First-principles data

crystal; space group; theory; result; expt.
monoclinic In4Ga3BAl2Sb10; C2, #5; r²SCAN; "density 5.372 g/cm³; mean distance to the nearest neighbour 2.621 Å; lattice constant a 6.220 Å; lattice constant b 31.20 Å; lattice constant c 6.216 Å; β of the conventional cell 90.00 °"; -
cubic Cd4Te3S; Pm-3m, #221; r²SCAN; "density 6.809 g/cm³; mean distance to the nearest neighbour 2.976 Å; lattice constant a 5.952 Å; mean distance from Te to its 6 nearest neighbours 2.976 Å; mean distance from S to its 6 nearest neighbours 2.976 Å"; -
rhombohedral Si5GeN8; R-3m, #166; GGA-PBE; "density 4.414 g/cm³; mean distance to the nearest neighbour 1.828 Å; lattice constant a 5.563 Å; lattice constant c 13.69 Å; mean distance from Si to its 4 nearest neighbours 1.856 Å; mean distance from Ge to its 4 nearest neighbours 1.966 Å"; -
Al3GaN4; P-43m; GGA-PBE; "density 3.929 g/cm³; mean distance to the nearest neighbour 1.914 Å; lattice constant a 4.437 Å; mean distance from Ga to its 4 nearest neighbours 1.968 Å; mean distance from Al to its 4 nearest neighbours 1.906 Å"; -
RbHInBP2O9; P-1; GGA-PBE; "density 3.564 g/cm³; mean distance to the nearest neighbour 1.579 Å; lattice constant a 5.413 Å; lattice constant b 8.521 Å; lattice constant c 8.588 Å; mean distance from Rb to its 10 nearest neighbours 3.087 Å"; a = 5.316, b = 8.321, c = 8.484 Å (295 K, X-ray diffraction, on the paper's own axes)
tetragonal MoWO6; P4mm, #99; GGA-PBEsol; "density 5.596 g/cm³; mean distance to the nearest neighbour 1.817 Å; lattice constant a 5.304 Å; lattice constant c 3.963 Å; mean distance from W to its 6 nearest neighbours 1.927 Å; mean distance from Mo to its 6 nearest neighbours 1.921 Å"; -
In5Ga3P4Sb4; Pm; GGA-PBEsol; "density 5.235 g/cm³; mean distance to the nearest neighbour 2.545 Å; lattice constant a 7.414 Å; lattice constant b 4.264 Å; lattice constant c 14.20 Å; β of the conventional cell 99.81 °"; -
corundum-type Ga2O3; -; GGA-PBEsol; "density 6.412 g/cm³; mean distance to the nearest neighbour 1.931 Å; lattice constant a 5.000 Å; lattice constant c 13.45 Å; mean distance from Ga to its 6 nearest neighbours 2.004 Å"; density 6.44 g/cm³ (corundum, calculated from unit cell), a = 4.983, c = 13.433 Å
monoclinic ZrHfTi2O8; Pm, #6; DFT-LDA; "density 3.728 g/cm³; mean distance to the nearest neighbour 1.872 Å; lattice constant a 6.194 Å; lattice constant b 3.857 Å; lattice constant c 9.203 Å; β of the conventional cell 90.03 °"; -
TaNb3As6P2; Cm; GGA-PBE; "density 7.528 g/cm³; mean distance to the nearest neighbour 2.591 Å; lattice constant a 9.296 Å; lattice constant b 3.375 Å; lattice constant c 13.77 Å; β of the conventional cell 97.33 °"; -
Pd4SeS7; R3; r²SCAN; "density 5.695 g/cm³; mean distance to the nearest neighbour 2.208 Å; lattice constant a 8.426 Å; lattice constant c 10.37 Å; mean distance from Se to its 4 nearest neighbours 2.466 Å; mean distance from S to its 4 nearest neighbours 2.410 Å"; -
Cd6S3Te2Se; P31m; GGA-PBE; "density 5.123 g/cm³; mean distance to the nearest neighbour 2.629 Å; lattice constant a 7.590 Å; lattice constant c 7.178 Å; mean distance from Se to its 4 nearest neighbours 2.660 Å; mean distance from Te to its 4 nearest neighbours 2.818 Å"; -